DFT results

r²SCAN gives MgSc2O4 (Cmcm, orthorhombic) a formation energy per atom of -3.5 eV per atom.
r²SCAN predicts that copper cobalt tin selenide (I-42m, tetragonal) has a bulk modulus K of 65 GPa. When it is measured, the bulk modulus is 51.2 GPa (stannite, ceramic, 300 K, ultrasonic).
r²SCAN gives RhAsS (Pca2_1, orthorhombic) a bulk modulus K of 155 GPa.
r²SCAN predicts that YbPb (P4/mmm, tetragonal) has a total magnetic moment per atom of 0.0 μB/atom.
r²SCAN predicts that Co6Ga2Se7S2 (P31m) has a largest atom-resolved magnetic moment of 2.27 μB, a saturation magnetic polarisation J_s of 0.00 T and an energy of the lowest non-ferromagnetic order relative to the ferromagnetic state of -175 meV per magnetic atom.
r²SCAN gives CuHCl2F (Pnma, orthorhombic) (bands: r2scan) an energy width W of the d bands nearest the Fermi level of 1.59 eV, a dominant hopping parameter t for the frontier d bands of 0.163 eV and a frontier d-level spread of 0.00 eV.
GGA-PBE gives PrBeB (P63/mmc) (remark: 4f moments left out) a total magnetic moment per atom of 0.0 μB/atom.
r²SCAN predicts that CdZnCr4S8 (F-43m) has a formation energy per atom of -1.0 eV per atom.
r²SCAN predicts that CaLaAl2 (Fm-3m, cubic) has a formation energy per atom of -0.3 eV per atom.
r²SCAN predicts that HfIr (Cmcm, orthorhombic) (element: H) has an average H binding energy at interstitial sites of 0.18 eV per atom, a volume expansion upon H insertion of 17.9 %, an incorporated H content x (atoms/f.u.) of 2, a decomposition energy after filling with hydrogen (negative if stable) of -39 meV atom⁻¹ and an absolute value of the volume change per inserted hydrogen atom of 3.2 Å3.
GGA-PBE predicts that ReNF (I4/m, tetragonal) has a total magnetic moment per atom of 0.0 μB/atom.
r²SCAN gives Li5Cu3Re8O32 (P3, trigonal) a calculated minimum direct energy gap of 2.04 eV.